## hcp La
PET-OMat-S (machine-learned potential) results
lowest optical-branch frequency at the BZ center (negative for an imaginary mode): 14.01 cm^-1

## In₂SbAsSe₃Te₃, 2D slab
HSE06@PBE results
electron affinity: 4.78 eV

## monoclinic TiV₂TaO₈ (space group Pm, monoclinic), with the lattice vectors of TiNb₂TaO₈
revTPSS results
D(E) averaged from about 0.4 eV below to about 0.4 eV above EF: 0.272 states/eV per atom
near-EF spin polarization: 99.81 %
maximum local spin moment: 1.465 μB

## FeHfF7 (space group P21/m)
PBE+U results
ΔEf: -3.41 eV/atom

## r-BN
GFN1-xTB (tight binding) results
Voigt–Reuss–Hill shear modulus: 78.85 GPa
modulus of elasticity (Hill average): 195.7 GPa
elastic stiffness c11: 838.8 GPa
elastic stiffness c12: 238.8 GPa
elastic stiffness c13: 1.22 GPa
expt.: BN (cubic, F-43m): shear modulus = 409 GPa (isotropic average); BN (phase not stated): Young's modulus = 83 GPa (ceramic, hot-pressed, 5% porosity)

## GeSi3O8 (space group Cmmm)
GGA-PBE results
calculated lowest direct bandgap: 3.903 eV

## orthorhombic ordered Sn₀.₁₂₅Ge₀.₈₇₅ (space group Pmm2, orthorhombic)
AM05 results
mean atomic volume: 24.6 Å3/atom

## PbCl2-type SrF₂
GGA-PBEsol results
static dielectric constant: 10.7
expt.: SrF2 (fluorite, Fm-3m): static permittivity = 6.5 (298 K)

## hexagonal GaBNP (space group P6̄m2, hexagonal), uniaxial strain ε = +2.4% along [112̄0]
HSE06@PBE results
calculated energy gap: 0.63 eV

## L11 NiCu (space group R3̄m, rhombohedral), (0001) biaxial strain, ε∥ = -3.6%, ε⊥ = 0
DFT-LDA results
D(E) averaged from about 0.2 eV below to about 0.2 eV above EF: 0.738 states/eV per atom
⟨vF⟩: 3.994 10⁵ m/s

## hexagonal HfWN₂ (space group P6̄m2, hexagonal), P6̄m2 chemical order, 62% hetero-pairs
GGA-PBE results
D(E) averaged from about 0.4 eV below to about 0.4 eV above EF: 0.124 states/eV per atom
energy difference ΔE with respect to the P6̄m2 arrangement having 25% dissimilar-atom pairs: -66.23 meV/atom

## tetragonal BaPdF₄ (space group I4/mcm, tetragonal)
GGA-PBEsol results
electron effective mass: 1.74 m₀

## rhombohedral Cd₃Pr (space group R3̄m, rhombohedral), ε_biax = +1% in the (0001) plane
DFT-LDA results
magnetization M: 0.00 μ_B/atom

## Ti3Nb2N5 (space group R-3m), +3.6% shear strain between [11-20] and [0001]
LAK results
D(E) averaged from about 0.2 eV below to about 0.2 eV above EF: 0.423 states/eV per atom
strain energy per atom: 8.566 meV/atom
shear stress: 7.445 GPa

## cubic Cs₂HfCl₆ (space group Fm3̄m, cubic)
r2SCAN meta-GGA results
remark: doubtful
electron effective mass: 2.06 m₀

## trigonal ordered Ga₀.₅Al₀.₅N (space group P3m1, trigonal)
GGA-PBE results
remark: without LO-TO splitting
top zone-centre optical mode: 685 cm^-1

## monoclinic ordered Ge₀.₇₅Si₀.₂₅O₂ (space group C2/m, monoclinic), uniaxial strain ε = +2.25% along [100]
PBE+D3(BJ) results
harmonic average of the effective mass of holes over crystal directions: 1.426 m₀

## Pd3Ir3GeSi2 (space group P-6)
GGA-PBE results
D(E) averaged from about 0.2 eV below to about 0.2 eV above EF: 0.660 states/eV per atom

## orthorhombic InGaAlSb₃ (space group Imm2, orthorhombic), uniaxial strain ε = +0.5% along [001]
GGA-PBEsol results
cell length a: 4.427 Å
lattice parameter b: 4.434 Å
unit-cell edge length c: 18.79 Å
crystal density: 5.193 g/cm³
average distance from each atom to its closest neighbor: 2.691 Å
distance from gallium to the closest atom in its first coordination shell: 2.665 Å

## cubic LaAlO₃, ε_biax = +1.5% in the (111) plane
GGA-PBEsol results
harmonic average of the effective mass of holes over crystal directions: 0.919 m₀
strain energy per atom: 6.946 meV/atom
average in-plane stress (tensile positive): 6.684 GPa

## cubic BaTiO₃, pressure: 4 GPa, initial space group: Imma
rigid-ion Morse (force field) results
Voigt–Reuss–Hill shear modulus: 95.12 GPa
modulus of elasticity (Hill average): 242.9 GPa
elastic stiffness c11: 255.5 GPa
elastic stiffness c12: 144.4 GPa
elastic stiffness c44: 136.4 GPa
enthalpy with the Pm3̄m phase taken as zero: 0.00 meV/atom
expt.: BaTiO3 (cubic, Pm-3m) at ambient pressure: Young's modulus = 120 GPa (ceramic, above Tc), C11 = 214 GPa, C12 = 140 GPa, C44 = 108 GPa (single crystal, paraelectric phase); BaTiO3 (tetragonal, P4mm) at ambient pressure: shear modulus = 67 GPa (polycrystal, 293 K, isotropic average from single-crystal data)

## alpha-Si₃N₄
GGA-PBEsol results
mean atomic volume: 10.5 Å3/atom
expt.: volume = 10.49 Å³/atom (diffraction)

## tetragonal YHfCu₂Si₄ (space group P4mm, tetragonal)
PET-MAD-S 1.6 (machine-learned potential) results
mean atomic volume: 16.4 Å3/atom

## cubic ZnIn₂S₄ (space group Fd3̄m, cubic), uniaxially strained by +1.6% along [111], zero transverse strain
DFT-LDA results
calculated energy gap: 1.17 eV
expt.: unstrained ZnIn2S4 (spinel, Fd-3m): band gap = 2.4 eV (80 K, photoluminescence and resonant Raman)

## Heusler MnNi2Sn (space group Fm-3m)
PET-OMat-S (machine-learned potential) results
Voigt–Reuss–Hill shear modulus: 30.41 GPa
modulus of elasticity (Hill average): 85.12 GPa
elastic stiffness c11: 146.0 GPa
elastic stiffness c12: 138.8 GPa
elastic stiffness c44: 84.93 GPa
ν_VRH: 0.400

## monoclinic ordered Na₀.₅Li₀.₅Ge (space group C2/c, monoclinic)
HSE06@PBE results
calculated lowest direct bandgap: 0.986 eV

## zinc-blende AlP (space group F4̄3m, cubic), uniaxial strain ε = -4.5% along [110]
RPBE results
strain energy per atom: 17.89 meV/atom
applied uniaxial stress (σ > 0 for tension): -6.056 GPa

## monoclinic Cd₄SiS₆ (space group Cc, monoclinic), sheared by +4.5% between the [010] and [001] axes
GGA-PBEsol results
calculated energy gap: 1.38 eV
expt.: unstrained Cd4SiS6 (monoclinic, Cc): band gap = 2.75 eV

## In2SeS, sheet, +2.4% biaxial strain in its plane
r2SCAN+D4 results
remark: doubtful
electron affinity: 4.53 eV

## beta-Ge3N4 (space group P63/m), started as P63
DFT-LDA results
ΔEf: -0.33 eV/atom
expt.: Ge3N4 (phase not stated): formation enthalpy = -15.1 kcal/mol (298 K)

## BaCaNb2O6 (space group P4/mmm), -4.5% biaxial strain in the (001) plane, other dimensions held
GGA-PBEsol results
remark: doubtful
D(E) averaged from about 0.2 eV below to about 0.2 eV above EF: 0.228 states/eV per atom

## hexagonal WSSe (space group P6̄m2, hexagonal), at 4.5 GPa
GFN1-xTB (tight binding) results
calculated energy gap: 0.81 eV
expt.: WSSe (P3m1): optical gap = 1.84 eV (film, 1 layer, photoluminescence band centre)